First-principles data

In experiments on unstrained Na5 Np1 O6 (C2/m), the volume is 13.07 Å³/atom (298 K, diffraction). r²SCAN+D3(BJ)+SOC gives Na5 Np1 O6 (C2/m, No. 12) (+1.5% (100) biaxial strain) a cell volume per atom of 12.8 Å³/atom.
HSEsol predicts that Cd1 Hf1 N2 (I41/amd, No. 141) has a theoretical band gap of 1.53 eV.
PET-OMat-S (machine-learned potential) predicts that Co2Ni2SnGe (Pmc21) has a lowest Γ-point phonon frequency excluding acoustic modes (imaginary reported as negative) of 70.67 cm⁻¹.
mBJ gives AgAuGeO2 (C2/c) (on the lattice of AgAuSnO2) (remark: doubtful) a hole effective mass m_h* harmonically averaged over directions of 0.659 m_e.
PBEsol+D3(BJ) gives A-La2O3 (+3% shear, axes [1-100] and [0001]) (remark: doubtful) an effective mass of electrons of 1.25 m_e.
mBJ gives CrAs2 (Pnn2) a largest local spin magnetic moment μ_spin of 2.361 Bohr magnetons.
r²SCAN-L gives Cr2 N4 Ti1 Zr1 (C2/m, No. 12) (parallel spins) a theoretical band gap of 0.00 eV.
r2SCAN meta-GGA gives Fe1 Ga4 Mn4 Ni4 Ru3 (P-43m, No. 215) (+1.5% axial strain along [111] at fixed cross-section) (remark: doubtful) a net magnetization of 1.03 μB per atom.
GLLB-SC gives Bi2 Ge2 S5 (P-3m1, No. 164) (remark: doubtful) a hole effective mass m_h* harmonically averaged over directions of 0.406 m_e.
r2SCAN meta-GGA predicts that Mg3 Se2 Sn1 Te2 (P4/mmm, No. 123) has a density of 4.942 g/cm3, an average nearest-neighbor distance of 2.835 angstrom, a cell length a of 4.204 angstrom, a c-axis lattice parameter of 11.50 angstrom and a mean Mg-site bond distance (CN = 6) of 2.928 angstrom.
GGA-PBEsol gives delafossite CuInO2 (R-3m) (-0.5% uniaxial strain along [1-100]) (remark: doubtful) a static relative permittivity of 8.7.
AM05 predicts that LiCd2AlTe4 (I-42m) has an effective mass of electrons of 0.14 m_e.
MACE-MPA-0 (machine-learned potential) predicts that Na2Li4UO6 (P-3m1) (remark: without LO-TO splitting) has a highest Γ-point phonon frequency of 715 cm⁻¹.
PET-OMAD-S (machine-learned potential) predicts that Cd3 S1 Sn3 Te5 (Cm, No. 8) has a cell volume per atom of 27.8 Å³/atom.
HSE06+D3(BJ) predicts that I6 V1 Zr1 (P-31m, No. 162) has a net magnetization of 0.38 μB per atom.
r²SCAN+D3(BJ) gives Hf1 Pt1 Se6 Sn1 (R3, No. 146) a theoretical band gap of 0.94 eV.
BEEF-vdW gives Ag1 Nb4 Ru5 (C2/m, No. 12) a density of states within about 0.2 eV of the Fermi energy of 0.643 states/eV per atom.
GGA-PBEsol predicts that Al1 B1 Fe6 Ga1 (P-6, No. 174) (ferromagnetic) has a ΔE_f of -0.21 eV atom⁻¹.
SCAN predicts that Mg1 Pb3 S4 (P4/mmm, No. 123) (+3% (001) biaxial strain) has an effective mass of electrons of 0.18 m_e.
r2SCAN meta-GGA gives Al3 Ga1 O8 Zn2 (Cm, No. 8) an effective mass of electrons of 0.33 m_e.
r2SCAN meta-GGA gives Al12 Ni1 Pt1 (P-1, No. 2) a cell volume per atom of 15.1 Å³/atom.
optB88-vdW predicts that Au4 Co1 Ru4 (I4/mmm, No. 139) (-3.6% (100) biaxial strain) has a net magnetization of 0.30 μB per atom.
PET-MAD-S 1.6+D3(BJ) (machine-learned potential) predicts that As1 Br1 Po1 (P3m1, No. 156) (remark: without LO-TO splitting) has a highest Γ-point phonon frequency of 215 cm⁻¹.
GGA-PBEsol gives ordered GaAs0.375Sb0.625 (P3m1, No. 156) (+2.25% shear, axes [11-20] and [1-100]) an E(ε) − E(0) of 1.442 meV per atom and a shear stress of 0.783 GPa.
r2SCAN meta-GGA predicts that Pt3 S1 Se4 Te1 (P3m1, No. 156) (remark: doubtful: it includes the strain energy of another functional's geometry) has a ΔE_f of -0.42 eV atom⁻¹.
r2SCAN meta-GGA predicts that Al3 Ga2 Ni1 Sc3 (P-62m, No. 189) has a density of states within about 0.2 eV of the Fermi energy of 0.277 states/eV per atom.
HSE06 hybrid DFT gives Al1 O1 Zr3 (Cmcm, No. 63) (+1% (001) biaxial strain) a theoretical band gap of 0.00 eV.
r2SCAN meta-GGA gives Mg2Cd2HgTe5 (Cm) a cell length a of 15.26 angstrom, a unit cell dimension b of 4.624 angstrom, a c-axis lattice parameter of 11.30 angstrom, a density of 5.326 g/cm3, an average nearest-neighbor distance of 2.809 angstrom and a conventional unit-cell parameter β of 119.5 deg.
rVV10 gives C3H5AuClN (P21/m, No. 11) a hole effective mass m_h* harmonically averaged over directions of 3.311 m_e, a polycrystalline shear modulus in the Voigt-Reuss-Hill approximation of 4.43 GPa, a Hill-averaged Young's modulus of 11.95 GPa and a VRH Poisson's ratio of 0.348.
GGA-PBEsol predicts that B2 In1 P2 Sb1 (P3m1, No. 156) has a density of states within about 0.2 eV of the Fermi energy of 0.179 states/eV per atom, a polycrystalline shear modulus in the Voigt-Reuss-Hill approximation of 46.60 GPa, a Hill-averaged Young's modulus of 119.3 GPa, an elastic stiffness coefficient c11 of 135.6 GPa, an elastic stiffness coefficient c12 of 56.52 GPa and an elastic stiffness coefficient c13 of 54.43 GPa.
rev-vdW-DF2 gives Hf3 Pt1 S6 Se2 (P3m1, No. 156) a ΔE_f of -1.34 eV atom⁻¹.
HSE06 hybrid DFT gives HfWO5 (Pm) a theoretical band gap of 1.62 eV.